Crystal & Symmetry & Case & Theory & Result & experimental value \\
\hline
Zn3In2S6 & P3m1 & +3.6% biaxial strain in the (0001) plane & PBE+D3(BJ) & lattice constant a 4.003 Å; c-axis lattice parameter 17.54 Å; density 4.217 g/cm³; average nearest-neighbour interatomic distance 2.406 Å; minimum distance from In to its nearest neighbors 2.456 Å; maximum first-shell In–neighbour separation r$_{max}$ 2.701 Å & unstrained Zn3In2S6 (P3m1): a = 3.87, c = 18.9 Å (diffraction); unstrained Zn3In2S6 (hexagonal): density 4.23 g/cm³ \\
AlB3N2P2 & Cm & - & r2SCAN meta-GGA & lattice constant a 11.28 Å; lattice parameter b 3.045 Å; c-axis lattice parameter 5.299 Å; density 3.075 g/cm³; average nearest-neighbour interatomic distance 1.749 Å; angle β between the conventional lattice vectors a and c 117.5 deg & - \\